Simulation summary

Formula & Symmetry & System & Method & Remark & Result & expt. \\
\hline
delta-aluminum oxyhydroxide & No. 31 & - & BEEF-vdW & - & cell volume per atom 7 Å³ per atom & volume = 7.05 Å³/atom (diffraction) \\
Nb2AlC MAX phase & P63/mmc & - & vdW-DF-cx & - & E$_{form}$ -0.6 eV/atom & - \\
cubic Laves phase Mo$_{2}$Zr & - & - & r²SCAN+rVV10 & - & stiffness matrix element C33 271 GPa; stiffness matrix element C44 68.1 GPa; stiffness matrix element C66 68.1 GPa & - \\
rock-salt strontium selenide & No. 225 & lattice parameters and atomic positions from r2SCAN+rVV10 & r²SCAN+rVV10 with independent particles and HSE06's gap, where absorption reaches 1 per μm & by direct transitions alone, 0.64 eV above the indirect gap & computed E$_{g}$,opt 3.71 eV & optical gap = 3.73 eV (NaCl type, 300 K, absorption edge) \\
wüstite (iron(II) oxide) & - & - & r²SCAN+U & - & isotropic modulus of rigidity 56.2 GPa; tensile modulus (isotropic) 151 GPa; effective isotropic Poisson ratio 0.342; stiffness matrix element C11 313 GPa; stiffness matrix element C12 122 GPa; stiffness matrix element C13 142 GPa & shear modulus = 46.8 GPa (cubic, single crystal, isotropic average from single-crystal constants, nonstoichiometric wüstite, zero-pressure value of linear fit, GHz ultrasonic interferometry), C11 = 217 GPa (wüstite, single crystal), C12 = 121 GPa (wüstite, single crystal) \\
eta-Ni$_{3}$Ti & - & - & RPBE & - & stiffness matrix element C33 336 GPa; stiffness matrix element C44 79.5 GPa; stiffness matrix element C66 96.1 GPa & - \\
filled skutterudite Os4EuSb12 & - & - & r²SCAN+D4 & - & compressional wave velocity v$_{p}$ 4.37 km s⁻¹; speed of sound (shear) 2.41 km s⁻¹; θ$_{D}$ 275 K & Debye temperature = 304 K (filled skutterudite, single crystal, calorimetric, with separate Einstein mode) \\
rock-salt ScN & Fm-3m & - & r²SCAN+rVV10 & - & computed bandgap energy 0.3 eV & band gap = 0.9 eV \\
iridium triantimonide & No. 204 & - & B3LYP & - & a 9.436 Å & a = 9.248 Å (skutterudite, 298 K) \\
Rb$_{4}$GeP$_{4}$Se$_{12}$ & No. 29 & - & r²SCAN0 & - & E$_{form}$ -0.7 eV/atom & - \\
EuKGeS$_{4}$ & No. 4 & - & r²SCAN+rVV10 & - & magnetization M 0.9 μB/atom & - \\
strontiofluorite (strontium fluoride) & - & - & revPBE & - & static dielectric constant κ 9 & static permittivity = 6.5 (fluorite, 298 K) \\
Bi$_{2}$Sr$_{2}$O$_{5}$ & No. 62 & - & PBE & - & cell volume per atom 20 Å³ per atom & - \\
AlNdGe & No. 109 & - & BLYP & - & E$_{form}$ -0.6 eV/atom & - \\
Be2SiO4 & R-3 & on the r2SCAN structure & diffusion Monte Carlo & - & binding energy per atom relative to free atoms 6.29 eV/atom & - \\
aluminum nitride & - & - & rVV10 & without LO-TO splitting & highest optical phonon frequency at Γ 707 cm⁻¹ & AlN (F-43m): highest zone-centre phonon = 646 cm⁻¹ (film, infrared spectroscopic ellipsometry) \\
B2 RhGd & - & - & PBE & - & compressional wave velocity v$_{p}$ 3.65 km s⁻¹; speed of sound (shear) 1.60 km s⁻¹; θ$_{D}$ 196 K & Debye temperature = 198 K (CsCl type, polycrystal, calorimetric, heat pulse calorimetry) \\
barium orthotitanate & No. 14 & - & revPBE+D3 & - & E$_{form}$ -3.0 eV/atom & formation enthalpy = -2243 kJ/mol, or -3.3211 eV/atom (298 K) \\
In$_{2}$SrAs$_{2}$ & No. 194 & - & r²SCAN+D3 & - & bulk modulus B$_{0}$ 53 GPa & - \\
KSb & No. 14 & - & revPBE+D3 & - & computed minimum direct band gap 0.82 eV & band gap = 0.9 eV \\
EuCdGeSe4 & Ama2 & on the r2SCAN+rVV10 structure & HSE06 & - & computed bandgap energy 1.6 eV & band gap = 2.25 eV (orthorhombic) \\
cotunnite-type stannous chloride & - & - & HSE06 & - & computed minimum direct band gap 4.05 eV & band gap = 3.9 eV (300 K, diffuse reflectance) \\
terbium nitride & No. 225 & - & PBEsol, at 300 K with vibrations, on the crystal relaxed again in that & - & cell volume per atom 15 Å³ per atom & volume = 15.01 Å³/atom (diffraction) \\
FeBaSi$_{4}$O$_{10}$ & No. 130 & - & r2SCAN & - & binding energy per atom relative to free atoms 6.22 eV/atom & - \\
cesium-I & - & - & vdW-DF3-opt2 & - & cell volume per atom 105 Å³ per atom & volume = 111.66 Å³/atom (78 K, diffraction) \\
HfAg & P4/nmm & - & revTPSS & - & cell volume per atom 19 Å³ per atom & - \\
lithium iodide & No. 225 & - & MS2 & - & stiffness matrix element C33 37.8 GPa; stiffness matrix element C44 16.9 GPa; stiffness matrix element C66 16.9 GPa & C44 = 13.5 GPa (rock salt, single crystal) \\
spodumene (AlLiSi$_{2}$O$_{6}$) & - & - & r2SCAN & - & bulk modulus B$_{0}$ 147 GPa & bulk modulus = 144 GPa (spodumene HT-C2/c) \\
Ti$_{2}$LiO$_{4}$ spinel & - & - & vdW-DF2 & without LO-TO splitting & highest optical phonon frequency at Γ 603 cm⁻¹ & Ti2LiO4 (Fd-3m): highest zone-centre phonon = 625 cm⁻¹ (at 294 K, by Raman scattering, on a single-crystalline film) \\
Bi$_{2}$Ba$_{3}$TeO$_{9}$ & No. 165 & - & r²SCAN+rVV10 & - & binding energy per atom relative to free atoms 4.84 eV/atom & - \\
zinc-blende magnesium sulfide & - & structure relaxed at the r²SCAN level & CAM-B3LYP & - & computed bandgap energy 7.4 eV & - \\
KCN & Pmmn & - & PBE & - & a 4.255 Å; b-axis length 6.234 Å; c 5.334 Å & a = 4.192 Å (5 K, neutron powder diffraction, on the paper's own axes) \\